First-principles data

According to r2SCAN+rVV10, GeAs₂Te₄ (R3̄m) has a lowest optical phonon at the zone centre (negative if imaginary) of -64.93 cm⁻¹.
At the HSE06 level, CaCu₂Sn₂ (C2/m) shows a lowest optical phonon at the zone centre (negative if imaginary) of 97.15 cm⁻¹.
According to PBEsol, Cs₂CaCdSb₂ (P4̄m2) has a lowest optical phonon at the zone centre (negative if imaginary) of 48.20 cm⁻¹.
At the PBEsol level, Rb2SnZn2Te4 (C2/m) shows a lowest optical phonon at the zone centre (negative if imaginary) of 40.04 cm⁻¹.
According to HSE06, NaMgCuF6 (P312) has a lowest optical phonon at the zone centre (negative if imaginary) of 139.2 cm⁻¹.
According to PBEsol, In4BiSb3 (P-43m) has a lowest optical phonon at the zone centre (negative if imaginary) of 29.38 cm⁻¹.
According to PBEsol, AgAlO₂ (P6₃/mmc) ((112̄0) in-plane biaxial strain of +1.5%, no out-of-plane cell relaxation) has a lowest optical phonon at the zone centre (negative if imaginary) of 59.43 cm⁻¹, a mean electronic relative permittivity of 6.042 and a long-wavelength refractive index (mean over directions) of 2.458.
At the PET-OMAD-S (machine-learned potential) level, ordered ZnS₀.₅Se₀.₂₅Te₀.₂₅ (Cm) shows a lowest optical phonon at the zone centre (negative if imaginary) of 46.32 cm⁻¹.
According to r2SCAN, A15 V3Pt (Pm-3n) (-0.75% uniaxial strain along [110]) has a lowest optical phonon at the zone centre (negative if imaginary) of 92.26 cm⁻¹.
According to HSE06, ZrPd₂ (I4/mmm) (in the unit cell of TiPd₂) has a lowest optical phonon at the zone centre (negative if imaginary) of 176.6 cm⁻¹.
At the HSE06 level, La₂Mn₂O₃Se₂ (I4/mmm) shows a lowest optical phonon at the zone centre (negative if imaginary) of 56.14 cm⁻¹.
At the PET-MAD-S 1.6 (machine-learned potential) level, RaSr2Se3 (P-3m1) shows a lowest optical phonon at the zone centre (negative if imaginary) of 58.73 cm⁻¹.
At the PBEsol level, Rh₃As₂ (P3̄m1) shows a lowest optical phonon at the zone centre (negative if imaginary) of 88.45 cm⁻¹.
According to PET-MAD-S 1.6+D3(BJ) (machine-learned potential), Ga5PAs3Sb (Imm2) has a lowest optical phonon at the zone centre (negative if imaginary) of 55.22 cm⁻¹, a mean lattice thermal conductivity at 300 K of 21.62 W/(m K) and a mean lattice thermal conductivity at 300 K with a single isotope of each element of 22.02 W/(m K).
At the LDA level, solid hydrogen peroxide (HO) ((110) biaxial strain, ε = +1.6%) shows a lowest optical phonon at the zone centre (negative if imaginary) of 126.8 cm⁻¹.
At the PET-MAD-S 1.6 (machine-learned potential) level, CuIn2 (R-3m) shows a lowest optical phonon at the zone centre (negative if imaginary) of 63.00 cm⁻¹.
According to MACE-MPA-0 (machine-learned potential), MoNi2Ga (P4/mmm) has a lowest optical phonon at the zone centre (negative if imaginary) of 115.0 cm⁻¹.
At the HSE06 level, LaAuGa₆ (P4/mmm) ((100) biaxial strain, ε = +2%) shows a lowest optical phonon at the zone centre (negative if imaginary) of 43.24 cm⁻¹.
According to SevenNet-0 (machine-learned potential), Hf2ZrRh (P4/mmm) has a lowest optical phonon at the zone centre (negative if imaginary) of 24.03 cm⁻¹.
At the PBEsol level, cubic CaF₂ (under uniaxial strain of -2.25% in the [111] direction) shows a lowest optical phonon at the zone centre (negative if imaginary) of 249.3 cm⁻¹, a mean lattice thermal conductivity at 300 K of 9.746 W/(m K), a lattice thermal conductivity across the c axis at 300 K of 9.292 W/(m K), a lattice thermal conductivity along the c axis at 300 K of 10.65 W/(m K) and a mean lattice thermal conductivity at 300 K with a single isotope of each element of 9.796 W/(m K). As measured, unstrained CaF2 (Fm-3m) has a thermal conductivity of 10.1 W/(m K) (300 K) and a thermal conductivity of 10 W/(m K) (300 K). As measured, unstrained CaF2 (fluorite, Fm-3m) has a thermal conductivity of 9.7 W/(m K) (300 K).
According to BEEF-vdW, RbKAuBi (P2₁/m) has a lowest optical phonon at the zone centre (negative if imaginary) of 24.73 cm⁻¹.
According to r2SCAN, Cs₂Mg₂Si₂O₇ (P3̄1m) has a lowest optical phonon at the zone centre (negative if imaginary) of 43.83 cm⁻¹, a mean lattice thermal conductivity at 300 K of 3.031 W/(m K), a lattice thermal conductivity across the c axis at 300 K of 2.185 W/(m K), a lattice thermal conductivity along the c axis at 300 K of 4.724 W/(m K) and a mean lattice thermal conductivity at 300 K with a single isotope of each element of 3.051 W/(m K).
According to r2SCAN, AlHf₂Ti (P4/mmm) (in the unit cell of HgHf₂Ti) has a lowest optical phonon at the zone centre (negative if imaginary) of 84.53 cm⁻¹.
At the PBEsol level, Hf₂NSe (P6₃/mmc) shows a lowest optical phonon at the zone centre (negative if imaginary) of 70.67 cm⁻¹, a resistivity from phonons at 300 K (in the basal plane) of 23.77 μΩ cm, a resistivity from phonons at 300 K (along c) of 35.03 μΩ cm, an electron-phonon coupling constant λ of 0.635 and an electrons' mean free path at 300 K of 4.752 nm.
At the PBEsol level, MgCdZn2Te4 (R3m) shows a lowest optical phonon at the zone centre (negative if imaginary) of 26.33 cm⁻¹.
According to rev-vdW-DF2, 1T-TaSe₂ (+2% uniaxial deformation along [11̄00], cell otherwise fixed) has a lowest optical phonon at the zone centre (negative if imaginary) of 145.2 cm⁻¹.
According to rev-vdW-DF2, ordered Ge₀.₅Sn₀.₅S₀.₇₅Se₀.₂₅ (R3m) (sheared by +3.38% between the [11̄00] and [0001] axes) has a lowest optical phonon at the zone centre (negative if imaginary) of 43.54 cm⁻¹.
At the PBEsol level, Lu2NS (R3m) shows a lowest optical phonon at the zone centre (negative if imaginary) of 115.5 cm⁻¹, a resistivity from phonons at 300 K (in the basal plane) of 21.90 μΩ cm, a resistivity from phonons at 300 K (along c) of 102.1 μΩ cm, an electron-phonon coupling constant λ of 0.347 and an electrons' mean free path at 300 K of 5.980 nm.
At the r2SCAN level, VWB₄ (Immm) shows a lowest optical phonon at the zone centre (negative if imaginary) of -48.24 cm⁻¹.
At the r2SCAN level, NiCuAg₃ (Cm) (at 4 GPa) shows a lowest optical phonon at the zone centre (negative if imaginary) of 106.7 cm⁻¹.
At the PBEsol level, Sc₂LaCu (P4mm) shows a lowest optical phonon at the zone centre (negative if imaginary) of 77.99 cm⁻¹.
At the PBEsol level, MgSiPBi (I212121) shows a lowest optical phonon at the zone centre (negative if imaginary) of 48.19 cm⁻¹.